First-principles data

Na2PdC2 (P-3m1) by PET-OMat-S (machine-learned potential) => atomic volume 19 Å³ per atom
InBPAs (P2221) by PET-OMat-S (machine-learned potential) => atomic volume 19 Å³ per atom
IrCo2Si6 (P-3m1) by SevenNet-l3i5 (machine-learned potential) => atomic volume 14 Å³ per atom
Ga2SeS (P3m1) by PBE+D3(BJ) => atomic volume 23 Å³ per atom
SiO2 (C2/c), -1.6% uniaxial strain along [001] by PET-MAD-S 1.6 (machine-learned potential) => atomic volume 14 Å³ per atom; vs lab value: unstrained SiO2 (C2/c): volume = 17.22 Å³/atom (diffraction)
CaCo2O4 (Fd-3m) by WC => atomic volume 11 Å³ per atom
PtPdNi2Ge4 (Pm), +2% isotropic strain within the (001) plane by PBEsol => atomic volume 15 Å³ per atom
PbZn3SeSTe2 (Cm) by PBEsol => atomic volume 26 Å³ per atom